Co4Cu3Pd (space group #187) by MACE-MPA-0 (machine-learned potential) -> bulk modulus 165 GPa
Ba2BiBr (space group #166) by DFT-PBEsol (remark: doubtful) -> mean electronic relative permittivity 8.301, long-wavelength refractive index (mean over directions) 2.881
NaSeO2F (space group #11) by hybrid DFT (HSE06) -> energy of formation -1.50 eV/atom
Ni12In2AlGa (space group #139), -0.8% (001) biaxial strain by DFT-PBEsol -> volume 11.7 Å³/atom
In5As2P2Sb (space group #1), ordering with P1 symmetry, 44% of pairs unlike by r2SCANh (remark: doubtful: it includes the strain energy of another functional's geometry) -> energy relative to the P1 order with 67% unlike pairs 2.541 meV/atom
Sc5Au3 (space group #123) by hybrid DFT (HSE06) -> lowest optical phonon at the zone centre (negative if imaginary) 44.50 cm⁻¹
Mn2AuCuN (space group #123) by DFT-PBEsol -> lattice constant a 3.881 Å, lattice constant c 3.954 Å, density 10.72 g/cm³, mean distance to the nearest neighbour 2.109 Å
Au2CuGa (space group #225) by PET-MAD-S 1.6 (machine-learned potential) -> elastic constant C11 120.2 GPa, elastic constant C12 127.9 GPa, elastic constant C44 39.98 GPa
HfZrNi4 (space group #164) by DFT (r2SCAN) -> volume 13.6 Å³/atom
Y2Ir6B (space group Fm-3m), -2% biaxial strain in the (001) plane by hybrid DFT (HSE06) -> computed band gap 0.00 eV
La2TaNbN4O2 (space group #6) by DFT (r2SCAN) (remark: doubtful) -> hole mass (harmonic mean over directions) 1.489 m_e
MgLa2GeO6 (space group R-3), -1% biaxial strain in the (0001) plane by hybrid DFT (HSE06) -> mean electron mass 1.09 m_e
CaPbZn2O2S2 (space group #156), at the lattice parameters of SrPbZn2O2S2 by B3LYP -> computed smallest direct gap 3.624 eV
PbIn2SnO6 (space group #148), external pressure of 1.5 GPa by PET-MAD-S 1.6 (machine-learned potential) -> volume 15.6 Å³/atom
ScPb2TaO6 (space group #87), external pressure of 6 GPa by hybrid DFT (HSE06) -> computed smallest direct gap 3.447 eV
Fe9Co2Mn (space group #123) by hybrid DFT (HSE06) -> density of states within about 0.4 eV of the Fermi level 0.379 states/eV per atom, spin polarisation near the Fermi level -35.65 %, elastic constant C11 279.8 GPa, elastic constant C12 56.95 GPa, elastic constant C13 109.5 GPa, elastic constant C33 204.6 GPa
HfZrTi2Pd4Cu4Ga4 (space group #121), external pressure of 5 GPa by DFT (r2SCAN) -> volume 14.4 Å³/atom
Mg4ZnS5 (space group R3m) by PET-OMAD-S (machine-learned potential) -> elastic constant C44 15.59 GPa, Poisson's ratio (Hill average) 0.352, longitudinal speed of sound in a polycrystal 5.874 km/s, transverse speed of sound in a polycrystal 2.804 km/s, elastic Debye temperature 335.8 K
Mo2As3 (space group #12), +1.6% (001) biaxial strain by DFT (LDA) -> density of states within about 0.2 eV of the Fermi level 0.440 states/eV per atom
Zr2TiV6Mn3 (space group #71), ε_[001] = -1%, uniaxial by hybrid DFT (HSE06) -> volume 14.0 Å³/atom
Nb3In (space group #223), -1% (001) biaxial strain by DFT (r2SCAN) -> volume 18.5 Å³/atom; vs experiment: unstrained Nb3In (Pm-3n): volume 18.64 Å³/atom (diffraction)
CdCrSi4O10 (space group P4/ncc) by DFT (r2SCAN) -> elastic constant C44 18.39 GPa, largest spin moment on one atom 3.213 μB, Poisson's ratio (Hill average) 0.369, longitudinal speed of sound in a polycrystal 6.838 km/s, transverse speed of sound in a polycrystal 3.118 km/s, elastic Debye temperature 448.1 K
Sn (space group C2/m) by DFT-PBEsol -> density of states within about 0.2 eV of the Fermi level 0.030 states/eV per atom
AlGa3O6 (space group #146), +3% (0001) biaxial strain by GW (G0W0 from PBE) -> computed band gap 4.66 eV; vs experiment: Al0.5Ga1.5O3 (alloy, monoclinic beta, C2/m): band gap 5.15 eV (film, XPS energy loss onset)
rhombohedral Bi2Se3 (space group R-3m), -0.5% uniaxial strain along [11-20] by PET-OMat-S+D3(BJ) (machine-learned potential) -> volume 28.3 Å³/atom; vs experiment: unstrained Bi2Se3 (R-3m): volume 28.38 Å³/atom (diffraction)
Fe5Al3 (space group Cmmm) by DFT (r2SCAN) (remark: doubtful: it relaxed to a cell whose proportions differ from the given one's by over 8%) -> volume 12.5 Å³/atom
Y2CoNi4Si3 (space group #115), ε_[100] = -2%, uniaxial by DFT-PBEsol -> reflectance at 589 nm 54.64 %, refractive index at 589 nm 2.342, extinction coefficient at 589 nm 3.079, refractive index at 193 nm 1.881, extinction coefficient at 193 nm 1.924
Ti2AlC MAX phase (space group #194), +3% (10-10) biaxial strain by SevenNet-l3i5 (machine-learned potential) -> energy relative to the unstrained cell 18.95 meV/atom, mean in-plane stress, positive in tension 6.919 GPa
Ca6W2N6O (space group #148) by PET-OMat-S (machine-learned potential) -> volume 16.9 Å³/atom
HfO2 (space group Pca21), +1.12% shear strain between [010] and [001] by DFT-PBEsol -> energy relative to the unstrained cell 0.411 meV/atom, shear stress 1.026 GPa
W2GeSn3 (space group #8), shear strain of +6.75% between the [010] and [001] directions by rev-vdW-DF2 -> density of states within about 0.2 eV of the Fermi level 0.301 states/eV per atom
hafnium carbide (space group #225), at the lattice parameters of TiC by LDA (VWN)+SOC -> computed band gap 0.00 eV